BaFeCu5P2 (space group P4/mmm) by r²SCAN+rVV10 => enthalpy of formation -0.36 eV/atom
LiCaN2 (space group P6_3/mmc) by PBE => enthalpy of formation -0.45 eV/atom
Rb5K5Cd3O8 (space group Cm) by r²SCAN => enthalpy of formation -1.20 eV/atom
TiNiAs (space group Pnma) by r²SCAN+rVV10 => enthalpy of formation -0.85 eV/atom
Li2Fe5S8 (space group P1) by r²SCAN => enthalpy of formation -0.73 eV/atom
Sc2IBr2 (space group C2/m) by HSEsol => enthalpy of formation -1.48 eV/atom
LiV2H4 (space group C2/m), no spin by r²SCAN => enthalpy of formation -0.19 eV/atom
Hg6Si3Se11 (space group P1) by r²SCAN => enthalpy of formation -0.33 eV/atom
Ag2TeI6 (space group P-31m) by r²SCAN => enthalpy of formation -0.17 eV/atom
GdTiVN4 (space group Amm2) by r²SCAN => enthalpy of formation -1.37 eV/atom
Mo3Be8Al (space group R3m) by r²SCAN => enthalpy of formation -0.23 eV/atom
LuAsTe (space group P4/nmm) by r²SCAN+rVV10 => enthalpy of formation -1.23 eV/atom
Ta2VRe (space group Fm-3m) by r²SCAN => enthalpy of formation -0.31 eV/atom
Li3P7 (space group R3m) by r²SCAN => enthalpy of formation -0.37 eV/atom
vacancy-ordered double perovskite Rb2PtCl6 by PBE => enthalpy of formation -1.28 eV/atom; vs experiment: formation enthalpy -1245.6 kJ/mol (298 K)
CaNiSi (space group P4/nmm) by r²SCAN+rVV10 => enthalpy of formation -0.58 eV/atom
ScFeCo (space group P4_122) by PBE => enthalpy of formation -0.33 eV/atom
FeWN2 (space group P6_3/mmc) by r²SCAN+rVV10 => enthalpy of formation -0.39 eV/atom
KInTe2 (space group I-4m2) by HSEsol => enthalpy of formation -0.77 eV/atom
Ra2MnPoO6 (space group Fm-3m) by r²SCAN+U => enthalpy of formation -2.18 eV/atom
CaCrP (space group P4/nmm) by r²SCAN+rVV10 => enthalpy of formation -0.86 eV/atom
NaLiSe (space group Pnma) by r²SCAN => enthalpy of formation -1.36 eV/atom
La2CrO2Cl4 (space group P-1) by r²SCAN+U => enthalpy of formation -2.80 eV/atom
PrN (space group P6_3mc) by PBE => enthalpy of formation -1.20 eV/atom; vs experiment: PrN (Fm-3m): formation enthalpy -321.3 kJ/mol (powder, 298 K, oxide melt solution calorimetry)
TlGaTe2 (space group Pnma) by r²SCAN => enthalpy of formation -0.41 eV/atom
LiZn2AlS4 (space group I-4) by r²SCAN => enthalpy of formation -1.22 eV/atom
Eu2Bi2S5 (space group P-3m1) by r²SCAN+D3 => enthalpy of formation -1.33 eV/atom
KBC4N4 (space group I41/a) by r²SCAN => enthalpy of formation -0.03 eV/atom
YSc2UO6 (space group Pmc2_1) by r²SCAN+U => enthalpy of formation -3.76 eV/atom
orthorhombic CuS (space group Cmcm) by r²SCAN => enthalpy of formation -0.28 eV/atom; vs experiment: CuS (P63/mmc): formation enthalpy -53.1 kJ/mol (298 K)
Mg2SiO4 (space group Imma) by r²SCAN => enthalpy of formation -2.92 eV/atom; vs experiment: Mg2SiO4 (Pnma): formation enthalpy -520.53 kcal/mol (298 K)
Pd2IBrCl2 (space group P1) by r²SCAN+rVV10 => enthalpy of formation -0.50 eV/atom